Calculations on neutral N at an interstitial site in TiNiSi-type YPdAl (relative to the pure elements, supercell of 24 atoms) with TM (remark: doubtful: it includes the strain energy of another functional's geometry) yield a defect formation energy of -1.10 eV. Calculations on the (110) surface of PbHfO3 (space group C2/m) (7.5 Å film) with DFT-PBEsol yield a computed min. direct gap of 3.013 eV. Experiment gives bulk PbHfO3 (perovskite, Pbam) a band gap of 3.4 eV (optical measurement). With rVV10, we obtain for digallium pentatelluride (space group C2/m) a ΔH<sub>f</sub> of -0.21 eV/atom. Calculations on BTO(001) surface (space group C2/m) (12.1 Å thin film) with hybrid DFT (HSE06) yield a computed min. direct gap of 5.204 eV. In the lab, bulk BaTiO3 (tetragonal, P4mm) shows a smallest direct gap of 3.05 eV (single crystal, 298 K, from k^2 extrapolation, optical absorption edge). Calculations on BaScIrO<sub>6</sub>(11-20) surface (space group P312) (5.3 Å thin film) with DFT (r2SCAN) yield an E<sub>vac</sub> − E<sub>CBM</sub> of 5.19 eV. Calculations on a neutral Se vacancy in Zr3Se2Te4 (space group P-3m1) (36-atom cell) with r²SCAN+D3(BJ) yield a density of electronic states g(E) within roughly 0.4 eV on either side of the Fermi level of 0.328 states/eV per atom. With DFT-PBEsol, we obtain for Ba<sub>2</sub>PdAg<sub>3</sub>Bi<sub>4</sub> (space group P-4m2) a ΔH<sub>f</sub> of -0.46 eV/atom. Calculations on the (010) surface of Ru2PtGa3 (space group Cmmm) (12.7 Å film) with MACE-MPA-0 (machine-learned potential) yield a surface energy per unit area of 1.44 J/m^2. Calculations on neutral antisite Cr on the Ru sublattice (site 1 of 5) in CrRu<sub>5</sub> (space group Cm) (36 atoms per supercell) with hybrid DFT (HSE06) yield a density of electronic states g(E) within roughly 0.4 eV on either side of the Fermi level of 0.720 states/eV per atom. Calculations on a neutral vacancy on the P sublattice (next to 3 Ga and 1 In) in In<sub>3</sub>Ga<sub>4</sub>P<sub>4</sub>As<sub>3</sub> (space group R3m) (relative to the pure elements, supercell of 42 atoms) with DFT (r2SCAN) (remark: doubtful) yield a defect formation energy of 3.29 eV. Calculations on Ga6Al15Si2P19 (space group P1) (far pair) with r²SCAN+D4 (remark: doubtful: the moment doesn't fit the electron count, so bands are partly filled on this k-mesh) yield a net μ<sub>spin</sub> per cell of 0.537 Bohr magnetons and a largest atomic spin magnetic moment of 0.071 Bohr magnetons. With DFT-PBEsol, we obtain for Ti<sub>3</sub>Ir<sub>2</sub>NiGa<sub>3</sub>(10-10) surface (space group P-62m) (6.1 Å thin film) a density of electronic states g(E) within roughly 0.2 eV on either side of the Fermi level of 1.113 states/eV per atom.